Calculated properties

| Compound | Space group | Case | Theory | Result | experiment |
|---|---|---|---|---|---|
| RuSnSrNaO6 | No. 4 | - | HSE06 hybrid DFT | largest atomic moment 1.51 μB; magnetisation 0.00 T; lead of parallel spins over the best other order -51 meV per magnetic atom | - |
| Al3Ru2Mn | No. 164 | double counting: fixed, bands: r2scan, kelvin: 600 | r2SCAN+DMFT at 600 K with a fixed double counting, paramagnetic | paramagnet's gap by DMFT 0.0 eV; paramagnet's largest lasting local moment along one axis by DMFT 2.80 μB; largest instantaneous local moment along one axis by DMFT 3.10 μB | - |
| Gd2CuO4 | I4/mmm | - | r2SCAN+U | calculated band gap 0.96 eV | band gap = 1.41 eV (powder, diffuse reflectance) |
| ordered Sr0.25Ca0.75CrO2 | No. 123 | - | r2SCAN+U | shear modulus 83 GPa; Young's modulus 204 GPa | - |